Calculated properties

Ba2ScNbO6 (Pmm2); DFT-PBEsol; average volume per atom 14.0 Å^3/atom
NiFe (Pm-3m); MACE-MPA-0 (machine-learned potential); average volume per atom 11.7 Å^3/atom; vs experimental value: NiFe (P4/mmm): volume 11.49 Å³/atom (diffraction)
rutile NbO2 (P42/mnm), at 9 GPa; DFT-PBEsol; D(E) averaged from about 0.2 eV below to about 0.2 eV above E_F 0.472 states/eV per atom
S (P3121); PET-OMat-S (machine-learned potential); average volume per atom 34.3 Å^3/atom; vs experimental value: S (Fddd): volume 25.76 Å³/atom (298 K, diffraction)
GeZn2O3 (Cm); RPBE (remark: doubtful); direction-averaged hole mass m_h (harmonic mean) 2.453 m₀
BaSrNi3F10 (C2/m); PBE+U; formation energy -3.08 eV atom⁻¹
ordered Hf0.25Ti0.75Si (P21/m), -0.75% uniaxial strain along [100]; DFT-r2SCAN; average volume per atom 15.3 Å^3/atom
NbSe2, two-dimensional (2D) nanosheet; DFT-PBE; D(E) averaged from about 0.2 eV below to about 0.2 eV above E_F 0.905 states/eV per atom
Zn3HgS2Se2 (Cm); DFT-r2SCAN; direction-averaged hole mass m_h (harmonic mean) 0.374 m₀
alpha-quartz-type CO2; HSE03; calculated energy gap 8.12 eV
ordered TaAs0.5P0.5 (Imm2), -2% biaxial strain in the (001) plane; DFT-r2SCAN; maximum first-shell As–neighbour separation r_max 2.605 Å; out-of-plane strain normal to (001) 2.005 %
2H-WSe2 (P63/mmc); GW (G0W0@PBE) (remark: doubtful); calculated min. direct gap 1.944 eV; vs experimental value: smallest direct gap 1.78 eV (2H, single crystal, 117 K, A exciton series limit, n = 2 to 5, thickness above 200 nm, exciton absorption series)
BiBPAs (R3m); PET-OMAD-S (machine-learned potential); average volume per atom 21.3 Å^3/atom
tetragonal WO3 (P4/nmm); PET-OMat-S (machine-learned potential) (remark: doubtful); average volume per atom 14.3 Å^3/atom; vs experimental value: volume 13.83 Å³/atom (diffraction)
W3NbSi8 (P2/m); DFT-r2SCAN; average volume per atom 13.7 Å^3/atom
rock-salt KBr (Fm-3m), at 3 GPa; DFT-r2SCAN; average volume per atom 31.5 Å^3/atom; vs experimental value: KBr (Fm-3m) at ambient pressure: volume 35.94 Å³/atom (diffraction)